DFT results

Ir3V2 [Immm, orthorhombic] (at 12 GPa) was studied in PET-OMAD-S (machine-learned potential), where its lowest Γ-point phonon frequency excluding acoustic modes (imaginary reported as negative) equals 83.07 cm⁻¹.
Within MACE-MPA-0 (machine-learned potential), CoFe3Sn8 [P422, tetragonal] (remark: without LO-TO splitting) is found to have a top zone-centre optical mode of 179 cm⁻¹.
Within DFT (r2SCAN), LaTiAlGe2 [I-4m2] is found to have a free-carrier plasma energy averaged over all directions of 2.034 eV, a ħω_p,ab of 1.891 eV, a ħω_p,c of 2.294 eV, a bulk resistivity × MFP, directional mean of 35.94 10⁻¹⁶ Ω m², an in-plane ρλ product of 39.24 10⁻¹⁶ Ω m² and an out-of-plane (c-axis) ρλ product of 30.76 10⁻¹⁶ Ω m².
CuNiO2 [C2/m, monoclinic] (-0.5% biaxial strain in the (001) plane) was studied in DFT-LDA, where its density of states N(E) averaged over approximately EF ± 0.2 eV equals 0.366 states/eV per atom, its average Fermi velocity equals 2.354 10⁵ m/s, its spin polarisation in the vicinity of the Fermi level equals 51.57 % and its largest atomic spin magnetic moment equals 0.997 μ_B.
CsNa2O6RbTiZr [Amm2, orthorhombic] was studied in DFT (r2SCAN), where its static dielectric constant equals 9.7.
Within r²SCAN+rVV10, S4SnTi [P-3m1, trigonal] (+2.25% biaxial strain in the (0001) plane, other dimensions held) is found to have a theoretical Eg^dir of 0.729 eV.
Within hybrid DFT (HSE06), NiWO4 [P2/c] (-2% biaxial strain in the (001) plane) (remark: not the ground state) is found to have a cell volume per atom of 10.4 Å^3/atom. In experiments on unstrained NiWO4 (P2/c), the volume is 10.65 Å³/atom (diffraction).
Within DFT (PBEsol), C5PbSi4 [I-4m2, tetragonal] is found to have a theoretical bandgap energy of 0.78 eV.